| crystal | symmetry | case | measured | method | remark | result |
|---|---|---|---|---|---|---|
| tetragonal Mn2GeSe4 | I-42m | - | - | HLE16 | - | largest spin moment on one atom 4.443 μB |
| tetragonal MnMgRb2F6 | P4/mmm | - | - | PBEsol+SOC | not the ground state | largest spin moment on one atom 4.558 μB; largest orbital moment on one atom, in size 0.000 μB |
| orthorhombic Cr2BaO5 | Pmmn | +4.5% [001] uniaxial strain | - | r²SCAN+rVV10 | doubtful: the result may have an error that comes from the set-up or the analysis | largest spin moment on one atom 1.593 μB |
| perovskite VSrO3 | - | - | - | rSCAN | doubtful | largest spin moment on one atom 0.992 μB |
| monoclinic PbNiK2O4 | P2/m | - | - | GGA-PBEsol | - | largest spin moment on one atom 1.547 μB |
| rhombohedral LiTbS2 | R-3m | - | - | GGA-PBEsol | - | largest spin moment on one atom 5.775 μB |
| rhombohedral RuLa2SrO6 | R-3 | - | - | LAK | - | largest spin moment on one atom 1.623 μB |
| cubic InRuCaBaO6 | F-43m | cell parameters taken from BaCaRuAlO6 | - | SCAN | - | largest spin moment on one atom 1.980 μB |
| rhombohedral BiOsCa2O6 | R-3 | -3% (0001) biaxial strain | - | HSE12 | - | largest spin moment on one atom 2.266 μB |
| tetragonal HfCrF6 | I4/mmm | external pressure of 3 GPa | - | HSE06 | - | largest spin moment on one atom 3.095 μB |
| VMo2TaSe8 | P3m1 | +1.5% uniaxial strain along [11-20] | - | HSEsol | - | largest spin moment on one atom 1.315 μB |
| trigonal VHf2S2Se4 | P-3m1 | under uniaxial strain of +1.6% in the [0001] direction, other dimensions fixed | - | HSE06+D3(BJ) | - | largest spin moment on one atom 1.317 μB; energy relative to the unstrained cell 0.900 meV/atom; uniaxial stress, positive in tension 0.815 GPa |
| monoclinic CuMg2F8 | C2/m | - | - | HSE06 | - | largest spin moment on one atom 0.550 μB |
| NiNb2O6 | Cmmm | - | - | HSE06 | not the ground state | largest spin moment on one atom 1.725 μB |
| perovskite potassium trifluoronickelate | Pm-3m | - | ordered moment = 1.9 μB (perovskite, for Ni, neutron diffraction) | WC | - | largest spin moment on one atom 1.556 μB |
| alpha-O | C2/m | - | - | LDA | - | largest spin moment on one atom 0.805 μB |
| BiY2FeO6 | R3 | - | - | LDA | not the ground state | largest spin moment on one atom 3.853 μB |
| rhombohedral Cu3Mn3Se8 | R-3m | spin-parallel state | - | HSE06 | - | largest spin moment on one atom 3.593 μB |
| tetragonal Pd2USi2 | I4/mmm | - | ordered moment = 2 μB (ThCr2Si2 type, for U) | HSE12 | - | largest spin moment on one atom 2.545 μB |
| tetragonal ordered Ba0.5Sr0.5FeO3 | P4/mmm | shear strain of +6.75% between the [001] and [100] directions | - | HSE06 | - | largest spin moment on one atom 3.744 μB |
| CeBr3 | Cmcm | - | - | TASK | - | largest spin moment on one atom 1.018 μB |
| ilmenite nickel titanium oxide | R-3 | +2% [0001] uniaxial strain | unstrained NiTiO3 (R-3): ordered moment = 2.25 μB (for Ni) | r²SCAN | - | largest spin moment on one atom 1.648 μB; energy relative to the unstrained cell 2.629 meV/atom; uniaxial stress, positive in tension 4.523 GPa |
| cubic MnNaKH6 | F-43m | - | - | HSE06 | - | largest spin moment on one atom 3.225 μB |
| CmO2 | Fm-3m | - | - | PBEsol+U+SOC | - | largest spin moment on one atom 6.154 μB; largest orbital moment on one atom, in size 0.329 μB |
| rhombohedral CrMn2ZnO6 | R3 | +1.5% (0001) biaxial strain | - | GGA-PBEsol | - | largest spin moment on one atom 3.120 μB; energy relative to the unstrained cell 3.838 meV/atom; mean in-plane stress, positive in tension 4.554 GPa |
| orthorhombic VTe (vanadium monotelluride) | Cmcm | - | - | GGA-PBEsol | - | largest spin moment on one atom 1.941 μB |
| Cu2VCl6 | R3 | - | - | rev-vdW-DF2 | - | largest spin moment on one atom 1.330 μB |
| triclinic C6H23N3NiO7Se | P-1 | cell parameters taken from C6H23N3NiO7S | - | rVV10 | - | largest spin moment on one atom 1.565 μB |
| rhombohedral ZrMnSc2O6 | R3 | - | - | r²SCANh | - | largest spin moment on one atom 4.552 μB |
| monoclinic Fe2Na6O5 | Cm | - | - | SOGGA | - | largest spin moment on one atom 3.264 μB |
| orthorhombic MnCdOS | Pmmn | spin spiral with a rotation angle of 90° | - | LDA | - | largest spin moment on one atom 3.044 μB |
| monoclinic PtMnO4 | C2/m | - | - | r²SCAN+D3(BJ) | - | largest spin moment on one atom 2.977 μB |